| compound | space group | method | remark | result | measured |
|---|---|---|---|---|---|
| ordered PtSe<sub>0.5</sub>S<sub>0.5</sub> | P-4m2 | hybrid DFT (HSE06) | - | calculated E<sub>g</sub>^dir 1.53 eV; theoretical density 10.37 g/cm³; energy above the lowest-energy combination of other phases 16 meV per atom | - |
| molybdenum tris(metaphosphate) | Cc | r²SCAN+U | - | calculated E<sub>g</sub>^dir 4.61 eV | - |
| elpasolite Cs2LiYCl6 | Fm-3m | hybrid DFT (HSE06) | - | calculated E<sub>g</sub>^dir 6.33 eV | band gap 7.5 eV (estimate from optical spectroscopy) |
| LiHoPd<sub>6</sub>O<sub>8</sub> | Pm-3 | hybrid DFT (HSE06) | 4f levels left out | calculated E<sub>g</sub>^dir 0.47 eV | - |
| PbBiSe<sub>2</sub>Br | C2/m | hybrid DFT (HSE06) | - | calculated E<sub>g</sub>^dir 1.72 eV; theoretical density 6.68 g/cm³; energy above the lowest-energy combination of other phases 19 meV per atom | - |
| MgBeO2 | I-42d | DFT (r2SCAN) | - | calculated E<sub>g</sub>^dir 5.56 eV | - |
| monoclinic sodium metathioantimonite | - | hybrid DFT (HSE06) | - | calculated E<sub>g</sub>^dir 1.45 eV; calculated band gap in the presence of spin-orbit coupling 1.36 eV | optical gap 1.73 eV (at room temperature, by diffuse reflectance, on a powder); NaSbS2 (alloy, Fm-3m): smallest direct gap 2.0 eV (film, optical absorption) |
| ordered Mg<sub>0.5</sub>Zn<sub>0.5</sub>S | P-4m2 | hybrid DFT (HSE06) | - | calculated E<sub>g</sub>^dir 3.76 eV; theoretical density 2.99 g/cm³; energy above the lowest-energy combination of other phases 22 meV per atom | - |
| CaAl2Si2-type BaMg2As2 | P-3m1 | hybrid DFT (HSE06) | - | calculated E<sub>g</sub>^dir 2.21 eV; calculated band gap in the presence of spin-orbit coupling 1.57 eV | - |
| CsSe<sub>4</sub> | P2<sub>1</sub>/c | hybrid DFT (HSE06) | - | calculated E<sub>g</sub>^dir 1.59 eV; calculated band gap in the presence of spin-orbit coupling 1.55 eV | - |
| chalcopyrite copper indium disulfide | - | hybrid DFT (HSE06) | - | calculated E<sub>g</sub>^dir 1.20 eV | band gap 1.5 eV (chalcopyrite) |
| C40 chromium disilicide | - | hybrid DFT (HSE06) | - | calculated E<sub>g</sub>^dir 1.61 eV | smallest direct gap 0.67 eV (optical absorption) |
| Mg<sub>2</sub>ZnSe<sub>2</sub>S | Cmc2<sub>1</sub> | hybrid DFT (HSE06) | - | calculated E<sub>g</sub>^dir 3.56 eV; calculated band gap in the presence of spin-orbit coupling 3.47 eV | - |
| NaAgS<sub>5</sub> | P2/c | hybrid DFT (HSE06) | - | calculated E<sub>g</sub>^dir 2.43 eV; calculated band gap in the presence of spin-orbit coupling 2.29 eV | - |
| Ag2BeSiS4 | Pc | hybrid DFT (HSE06) | - | calculated E<sub>g</sub>^dir 3.58 eV; calculated band gap in the presence of spin-orbit coupling 3.54 eV | - |
| Ga<sub>2</sub>Si<sub>2</sub>O<sub>7</sub> | C2/c | hybrid DFT (HSE06) | - | calculated E<sub>g</sub>^dir 5.98 eV | - |
| Sr<sub>2</sub>Sc<sub>2</sub>O<sub>5</sub> | C2/m | hybrid DFT (HSE06) | - | calculated E<sub>g</sub>^dir 5.29 eV; calculated band gap in the presence of spin-orbit coupling 5.26 eV | - |
| GaAsSe | Pnma | hybrid DFT (HSE06) | - | calculated E<sub>g</sub>^dir 1.81 eV | - |
| CuGaSiSe<sub>4</sub> | I-4 | hybrid DFT (HSE06) | - | calculated E<sub>g</sub>^dir 2.69 eV | - |
| K<sub>8</sub>Sb<sub>2</sub>Se | Immm | hybrid DFT (HSE06) | - | calculated E<sub>g</sub>^dir 1.10 eV | - |
| Ga<sub>2</sub>Te<sub>2</sub>Se | Imm2 | hybrid DFT (HSE06) | - | calculated E<sub>g</sub>^dir 1.98 eV | Ga2Te2Se (defect zincblende, vacancies without long-range order, F-43m): band gap 1.27 eV (optical transmission and reflectance) |
| Y<sub>4</sub>NiMn<sub>3</sub>O<sub>12</sub> | P-1 | hybrid DFT (HSE06) | - | calculated E<sub>g</sub>^dir 1.64 eV | - |
| Ba3S4I2 | C2/m | hybrid DFT (HSE06) | - | calculated E<sub>g</sub>^dir 3.13 eV | - |
| As<sub>16</sub>S<sub>17</sub> | P1 | hybrid DFT (HSE06) | - | calculated E<sub>g</sub>^dir 2.71 eV | - |
| CuBa$_{2}$TeO$_{6}$ | I4/mmm | hybrid DFT (HSE06) | - | calculated E<sub>g</sub>^dir 3.21 eV; theoretical density 6.87 g/cm³; energy above the lowest-energy combination of other phases 9 meV per atom | - |
| Hf2MoO6 | P-1 | hybrid DFT (HSE06) | - | calculated E<sub>g</sub>^dir 1.96 eV; theoretical density 9.12 g/cm³ | - |
| Y<sub>2</sub>TiSnO<sub>7</sub> | Imma | hybrid DFT (HSE06) | - | calculated E<sub>g</sub>^dir 4.84 eV | - |
| MgAgAs-type ErPdSb | - | hybrid DFT (HSE06) | 4f levels left out | calculated E<sub>g</sub>^dir 1.32 eV; calculated band gap in the presence of spin-orbit coupling 0.36 eV | band gap 0.28 eV (polycrystal, Arrhenius slope of high-temperature resistivity) |
| CuAu2NbTe4 | P-42m | r²SCAN+rVV10 | - | calculated E<sub>g</sub>^dir 1.31 eV | - |
| BaAl<sub>2</sub>Te<sub>4</sub> | P4/nbm | hybrid DFT (HSE06) | - | calculated E<sub>g</sub>^dir 2.26 eV | - |
| 2H-copper aluminum dioxide | - | r²SCAN+U+rVV10 | - | calculated E<sub>g</sub>^dir 3.39 eV | - |
| Ba2H3I | P-3m1 | hybrid DFT (HSE06) | - | calculated E<sub>g</sub>^dir 3.55 eV | - |